First-principles data

Crystal & Space group & System & Method & Remark & Result & observed \\
\hline
HfTaZn & Fmmm & - & optB88-vdW & - & density of electronic states g(E) within roughly 0.2 eV on either side of the Fermi level 0.867 states/eV per atom & - \\
Y₂PtNi & P4/mmm & - & MS-B86bl & doubtful & average electron speed at the Fermi level 6.229 10⁵ m/s & - \\
Te & P3121 & at 1.5 GPa & PBEsol & - & theoretical E_gap 0.00 eV & Te (P3121): band gap 0.34 eV (at 10 K, by optical absorption, on a single crystal) \\
Zn₃SnO & Pm3̄m & - & PBEsol & - & min. optical phonon freq. at Γ (imag. as negative) -133.8 cm^-1 & - \\
In₃P₂As & Pmm2 & - & r2SCAN50 & - & theoretical E_gap 3.21 eV & - \\
In₅AlP₆ & P4̄m2 & - & PBEsol & - & hole eff. mass (directional harmonic avg.) 0.167 m₀; Voigt–Reuss–Hill shear modulus 34.04 GPa; VRH-averaged elastic modulus E 87.89 GPa; elastic modulus C11 123.4 GPa; elastic modulus C12 32.53 GPa & - \\
Cu2ZnSiS4 & Pc & +2% uniaxial strain along [100], other dimensions held & PBEsol & - & min. optical phonon freq. at Γ (imag. as negative) 69.16 cm^-1; average electronic part of the relative permittivity 7.786; mean long-wavelength refractive index 2.790 & - \\
HfZrB₂ & Amm2 & - & LDA & - & ΔH_f -0.75 eV/atom & - \\
RuCo₂Ga & Fm3̄m & on the lattice of FeCo2Ga & HISS & - & magnetic moment per atom 1.36 μB per atom & - \\
VPtSSe3 & Pm & - & rVV10 & - & min. optical phonon freq. at Γ (imag. as negative) 88.00 cm^-1 & - \\
MgZn₃O₄ & Cmmm & -0.8% uniaxial strain along [100] & r2SCAN & - & theoretical minimum direct energy gap 2.029 eV & Mg0.25Zn0.75O (alloy, wurtzite, P63mc): band gap 3.8 eV (film, 300 K, optical absorption) \\
IGZO (InGaZnO₄) & R3m & +1% biaxial strain in the (10-10) plane, other dimensions held & SOGGA11 & - & ΔE vs. the undeformed cell 1.723 meV atom⁻¹; average in-plane stress (σ_xx + σ_yy)/2 (tensile > 0) 3.075 GPa & - \\
MgY₂ScP & P4/mmm & - & SevenNet-0 (machine-learned potential) & - & min. optical phonon freq. at Γ (imag. as negative) 77.85 cm^-1 & - \\
RbGaH₄ & F4̄3m & -0.5% biaxial strain in the (111) plane & PBE0 & - & theoretical E_gap 6.62 eV & - \\
In₃GaAlAs₅ & Cm & - & PBEsol & - & mean atomic volume 25.8 Å^3/atom & - \\
Ti₃Ir & Immm & - & PBEsol & - & min. optical phonon freq. at Γ (imag. as negative) 148.3 cm^-1 & - \\